ReGe<sub>2</sub> (rhenium germanide) in Pnma, orthorhombic / r2SCAN / volume 15.4 Å³/atom
sodium bismuth disulfide in I4<sub>1</sub>/amd, tetragonal / r2SCAN / volume 23.5 Å³/atom
Hf12O23 in Cm / r2SCAN / volume 14.3 Å³/atom
CaIrSi (calcium iridium silicide) in P4/nmm, tetragonal, (001) face / PBEsol / surface energy 0.54 J/m2
(001)-oriented PdH<sub>2</sub>S<sub>4</sub> surface in C2/m, monoclinic / r2SCAN+rVV10 / surface energy 0.17 J/m2
Cs2HgTe in Fm-3m / r2SCAN+rVV10 / volume 43.4 Å³/atom
(01-12)-oriented W<sub>18</sub>CS<sub>35</sub> surface in P3m1, trigonal / r2SCAN+rVV10 (remark: may be polar) / surface energy 1.09 J/m2
BaTiN2 in P4/nmm / r2SCAN / density 5.55 g/cm³ / energy above competing phases -117 meV/atom / cohesive energy 5.60 eV/atom
ordered In<sub>0.25</sub>Al<sub>0.75</sub>P in I-42m, tetragonal / r2SCAN / computed band gap 2.01 eV
CsCu<sub>2</sub>ZnGe (cesium copper zinc germanide) in P4/nmm, tetragonal / r2SCAN+rVV10 / mean surface energy of the equilibrium shape 0.26 J/m² / share of the equilibrium shape on its main form of face 70 % / flatness of the equilibrium shape 4.61 / elongation of the equilibrium shape 1
Mo5P6 in P-62m / r2SCAN / elongation of the equilibrium shape 1 / flatness of the equilibrium shape 1 / share of the equilibrium shape on its main form of face 39 % / mean surface energy of the equilibrium shape 1.80 J/m² / formation energy of a 5 nm particle -0.313 eV per atom / sphericity of the equilibrium shape 0.97
TiNi<sub>4</sub>As<sub>2</sub> (titanium nickel arsenide) in P4<sub>2</sub>/mnm, tetragonal, (211) face / r2SCAN / surface energy 1.46 J/m2
(120)-oriented ordered In<sub>0.5</sub>Al<sub>0.5</sub>N surface in Pna2<sub>1</sub>, orthorhombic / r2SCAN / surface energy 1.87 J/m2
Sc2GaSi2 in P4/mbm, (301) surface / r2SCAN / surface energy 1.24 J/m2
barium aluminum oxide in P6<sub>3</sub>/mcm, hexagonal / HSE06 / computed least direct gap 5.91 eV [experiment: BaAl2O4 (P63): optical gap 6.5 eV (roughly, at 10 K, by ultraviolet excitation spectroscopy, on a powder)]
La<sub>3</sub>BiO<sub>6</sub> (lanthanum bismuth oxide) in Ia-3, cubic, (111) face / r2SCAN / surface energy 0.55 J/m2